{"formula": "ferric oxychloride (FeOCl)", "sg": "No. 13", "xc": "rVV10", "cell volume per atom [Å³/atom]": 16.2, "experimental value": "FeOCl (Pmmn): volume = 16.47 Å³/atom (diffraction)"}
{"formula": "Ag3Co3Sn2", "sg": "No. 160", "xc": "MACE-MPA-0 (machine-learned potential)", "VRH shear modulus G [GPa]": 17.34, "Young's modulus (Voigt–Reuss–Hill average) [GPa]": 48.56, "elastic stiffness constant C11 [GPa]": 118.0, "elastic stiffness constant C12 [GPa]": 88.08, "elastic stiffness constant C13 [GPa]": 61.47, "elastic stiffness constant C33 [GPa]": 92.94}
{"formula": "CaMn2Sb2", "sg": "No. 164", "xc": "DFT-PBE", "a [angstrom]": 4.457, "lattice parameter c [angstrom]": 7.460, "mass per unit volume [g/cc]": 5.091, "⟨dNN⟩ [angstrom]": 2.762, "experimental value": "a = 4.536, c = 7.493 Å (single crystal, single-crystal XRD)"}
{"formula": "sodium bromide (NaBr)", "sg": "No. 216", "xc": "HSE06@PBE", "theoretical band gap [eV]": 5.37, "experimental value": "NaBr (NaCl structure, Fm-3m): band gap = 7.5 eV (approximate value)"}